DFT results

Experiment gives SnSrO3 (Pnma) a band gap of 4.16 eV. r2SCAN+D3(BJ) gives tetragonal SnSrO3 (No. 140) a theoretical bandgap energy of 2.58 eV.
MS0 predicts that AgNa2RbO2 (No. 139) has a theoretical bandgap energy of 2.32 eV.
GW (G₀W₀@HSE06) predicts that TiHf2SiC4 (No. 156) (P3m1-type order, 20% pairs of dissimilar atoms) has a theoretical bandgap energy of 1.38 eV.
DFT-LDA gives Pb4Se5S (C2/m) (on the lattice of Sn4Se5S) a theoretical bandgap energy of 0.00 eV.
HSE06 hybrid DFT gives Ba2YInAg2S2Se4 (C2/m) (+0.75% uniaxial strain along [100]) a theoretical bandgap energy of 1.40 eV.
sX-LDA gives C7H6N2 (No. 4) (at p = 1.5 GPa) a theoretical bandgap energy of 3.80 eV.
HSE06+D3(BJ) predicts that ZrPt3TeSe7 (No. 156) (+1.5% strain applied along the [11-20] axis) has a theoretical bandgap energy of 0.00 eV.
vdW-DF-cx predicts that PbRuLa3 (No. 221) (keeping the La3RuSn lattice) has a theoretical bandgap energy of 0.00 eV.
In the lab, WNiO4 (monoclinic wolframite, P2/c) at ambient pressure shows a band gap of 3.0 eV (powder, 300 K, optical absorption). r2SCAN meta-GGA gives WNiO4 (No. 13) (at p = 2 GPa) a theoretical bandgap energy of 1.62 eV.
CAM-B3LYP predicts that Zn2HgBeS4 (No. 160) has a theoretical bandgap energy of 5.28 eV.
MVS predicts that AgBa2B2O6 (No. 12) has a theoretical bandgap energy of 0.00 eV.
In experiments on ZrO2 (Fm-3m), the band gap is 5.8 eV (cubic fluorite, indirect). PBEsol+SOC gives cubic ZrO2 a theoretical bandgap energy of 3.32 eV.
r2SCAN+SOC gives Ta4Mo3Ir (Pmmm) (+2.4% biaxial strain in the (001) plane, other dimensions held) a theoretical bandgap energy of 0.00 eV.
HSE06 hybrid DFT predicts that BiMg2I (No. 123) has a theoretical bandgap energy of 0.00 eV.
PBEsol+SOC gives Lu2MgS3 (No. 164) a theoretical bandgap energy of 0.00 eV.
HSE06 hybrid DFT gives PtZnRh6 (No. 65) a theoretical bandgap energy of 0.00 eV.
As measured, AlSb (F-43m) has a band gap of 1.62 eV (300 K). DFT-LDA gives wurtzite AlSb a theoretical bandgap energy of 1.01 eV.
TM predicts that HfSc3N4 (No. 65) (uniaxial ε_[001] = -3%, ε⊥ = 0) has a theoretical bandgap energy of 0.00 eV.
DFT (PBEsol) predicts that Ga6InN4As3 (No. 160) has a theoretical bandgap energy of 0.00 eV.
r2SCANh predicts that ZnMnF4 (No. 18) has a theoretical bandgap energy of 3.24 eV.
DFT (PBEsol) predicts that Ag2CaBaAs2 (No. 164) (+0.75% strain applied along the [11-20] axis) has a theoretical bandgap energy of 0.00 eV.
As measured, SnAg2BaSe4 (I222) has a band gap of 1.42 eV (298 K, diffuse reflectance). HSE06 hybrid DFT predicts that SnAg2BaSe4 (No. 121) has a theoretical bandgap energy of 0.70 eV.
vdW-DF2 gives IrLi2AgH6 (No. 164) (+1% isotropic strain within the (0001) plane) a theoretical bandgap energy of 2.52 eV.
As measured, SnSe2 (P-3m1) has a band gap of 1.05 eV (approximate value). vdW-DF2 predicts that SnSe2 (No. 166) has a theoretical bandgap energy of 0.41 eV.
HSE06 hybrid DFT predicts that Cu3Au-type Pt3Ti (+0.5% strain applied along the [001] axis) has a theoretical bandgap energy of 0.00 eV.
DFT (PBEsol) predicts that Sc3LaAs4S4 (No. 6) has a theoretical bandgap energy of 0.00 eV.
PBE0 predicts that SnHg2SiP4 (No. 82) (keeping the Hg2GeSiP4 lattice) has a theoretical bandgap energy of 2.27 eV.
HSE06 hybrid DFT gives InAlBAs3 (P3m1) (P3m1 order with 50% unlike pairs) a theoretical bandgap energy of 0.47 eV.
DD-r2SCANH predicts that C6H4Br2O2Se (No. 7) has a theoretical bandgap energy of 5.33 eV.
TASK gives Cd3MgTe4 (No. 38) a theoretical bandgap energy of 2.33 eV.
CAM-B3LYP predicts that Na4AlGaF10 (C2/m) (+3.6% shear strain between [100] and [010]) has a theoretical bandgap energy of 11.31 eV.
DFT-LDA predicts that Cr2BiTe6 (P-31m) (spins alternating (11-20) planes) has a theoretical bandgap energy of 0.00 eV.